First-principles data

Task: estimate the LAK result for Sr(OH)2 (Pnma).
Answer: mean atomic volume 11.9 Å³/atom

Task: estimate the revPBE result for Ba8Sn4S15 (Pca21).
Answer: mean atomic volume 31.3 Å³/atom

Task: estimate the PBE+U result for Rb2AgVS4 (Fddd).
Answer: mean atomic volume 29.9 Å³/atom
As measured, it has a volume of 28.16 Å³/atom (diffraction).

Q: What does HSE06+D3 give for KFeO2 (Pbca)?
A: The mean atomic volume is 15.2 Å³/atom.
As measured, it has a volume of 15.55 Å³/atom (diffraction).

Task: estimate the AM05 result for tetragonal NaInTe$_{2}$ (I4/mcm).
Answer: mean atomic volume 30.9 Å³/atom
In experiments on NaInTe2 (I4/mcm), the volume is 31.53 Å³/atom (diffraction).

Task: estimate the r2SCAN+D4 result for cubic perovskite strontium metagermanate.
Answer: mean atomic volume 10.9 Å³/atom
As measured, SrGeO3 (C2/c) has a volume of 15.91 Å³/atom (293 K, diffraction).

Task: estimate the DFT-HSE06 result for rocksalt strontium monoxide (Fm$\bar{3}$m).
Answer: mean atomic volume 17.1 Å³/atom
In experiments on SrO (Fm-3m), the volume is 17.01 Å³/atom (diffraction).

Q: What does vdW-DF2 give for tetragonal BaCuSF (barium copper sulfide fluoride) (P4/nmm)?
A: The mean atomic volume is 20.9 Å³/atom.

Q: What does vdW-DF-cx give for zincblende cadmium monosulfide (F$\bar{4}$3m)?
A: The mean atomic volume is 24.9 Å³/atom.
Experiment gives it a volume of 24.81 Å³/atom (diffraction).

Q: What does revPBE+D3 give for monoclinic Re$_{4}$Si$_{7}$ (Cm)?
A: The mean atomic volume is 13.3 Å³/atom.

Task: estimate the BLYP result for α-tetraphosphorus trisulfide (remark: it relaxed far from the starting structure).
Answer: mean atomic volume 117.3 Å³/atom
In experiments on it, the volume is 24.29 Å³/atom (diffraction).

Task: estimate the rVV10 result for monoclinic Bi$_{2}$Hg$_{3}$S$_{2}$Cl$_{8}$ (C2/m).
Answer: mean atomic volume 27.4 Å³/atom
In the lab, it shows a volume of 26.40 Å³/atom (293 K, diffraction).

Q: What does r2SCAN+rVV10 give for Heusler Ni$_{2}$VGa?
A: The mean atomic volume is 11.7 Å³/atom.
Measurements on it find a volume of 12.23 Å³/atom (diffraction).

Task: estimate the PET-OMATPES (a learned potential that was trained on r2SCAN), at its own relaxed structure and not DFT's result for PbCl2-type thorium disulphide.
Answer: mean atomic volume 22.6 Å³/atom
Experiment gives it a volume of 22.25 Å³/atom (diffraction).

Task: estimate the optB86b-vdW result for PbB4O7 (Pmn21).
Answer: mean atomic volume 8.6 Å³/atom
In experiments on it, the volume is 8.58 Å³/atom (293 K, diffraction).

Task: estimate the MS2 result for orthorhombic palladium disulfide.
Answer: mean atomic volume 20.5 Å³/atom
Experiment gives it a volume of 18.99 Å³/atom (diffraction).

Task: estimate the HSE06+D3 result for monoclinic NaCeP$_{2}$Se$_{6}$ (P2$_{1}$/c).
Answer: mean atomic volume 24.1 Å³/atom
Experiment gives it a volume of 25.52 Å³/atom (293 K, diffraction).

Task: estimate the DFT-r2SCAN result for chalcopyrite silver indium ditelluride.
Answer: mean atomic volume 34.2 Å³/atom
As measured, it has a volume of 33.02 Å³/atom (diffraction).

Task: estimate the HSE06+D3 result for sillenite Bi$_{12}$TiO$_{20}$.
Answer: mean atomic volume 15.4 Å³/atom
In the lab, it shows a volume of 16.09 Å³/atom (293 K, diffraction).

Q: What does DFT-r2SCAN give for hexagonal ZrIrSn (P$\bar{6}$2c)?
A: The mean atomic volume is 19.2 Å³/atom.
Measurements on ZrIrSn (P-62m) find a volume of 18.88 Å³/atom (diffraction).

Q: What does HSE06+D3 give for rutile cobaltous fluoride (remark: D3 may have made this false)?
A: The mean atomic volume is 11.6 Å³/atom.
Measurements on it find a volume of 11.68 Å³/atom (293 K, diffraction).

Q: What does revPBE give for GdFeO3-type barium zirconium trisulfide?
A: The mean atomic volume is 25.8 Å³/atom.

Q: What does DFT-HSE06 give for cubic MgCu$_{2}$ (Fd$\bar{3}$m)?
A: The mean atomic volume is 14.7 Å³/atom.
As measured, MgCu2 (Fd-3m) has a volume of 14.42 Å³/atom (diffraction).

Q: What does rev-vdW-DF2 give for Li2B4O7 (I41cd)?
A: The mean atomic volume is 9.0 Å³/atom.
In experiments on it, the volume is 8.89 Å³/atom (diffraction).

Task: estimate the optB88-vdW result for cubic YbAs (ytterbium monoarsenide) (Fm$\bar{3}$m).
Answer: mean atomic volume 24.2 Å³/atom
Measurements on it find a volume of 23.12 Å³/atom (diffraction).

Task: estimate the DFT-PBEsol result for corundum-type divanadium trioxide.
Answer: mean atomic volume 9.4 Å³/atom
In experiments on V2O3 (R-3c), the volume is 9.88 Å³/atom (diffraction).

Task: estimate the DFT-PBEsol result for monoclinic Tl$_{2}$SnS$_{3}$ (C2/m).
Answer: mean atomic volume 26.7 Å³/atom
Experimentally, it has a volume of 27.15 Å³/atom (diffraction).

Task: estimate the MS2 result for L12 CrPt$_{3}$.
Answer: mean atomic volume 14.4 Å³/atom
In experiments on CrPt3 (Pm-3m), the volume is 14.52 Å³/atom (diffraction).

Task: estimate the PET-OMATPES (a learned potential that was trained on r2SCAN), at its own relaxed structure and not DFT's result for hexagonal Sc$_{5}$Si$_{3}$ (P6$_{3}$/mcm).
Answer: mean atomic volume 19.7 Å³/atom

Task: estimate the r2SCAN+rVV10 result for NdScO3 (Pnma).
Answer: mean atomic volume 12.9 Å³/atom
In the lab, it shows a volume of 12.91 Å³/atom (diffraction).

Task: estimate the r2SCAN+D3 result for α-diarsenic tritelluride (C2/m).
Answer: mean atomic volume 29.2 Å³/atom
In the lab, it shows a volume of 28.35 Å³/atom (300 K, diffraction).

Q: What does revPBE give for cubic perovskite potassium trifluoronickelate?
A: The mean atomic volume is 14.0 Å³/atom.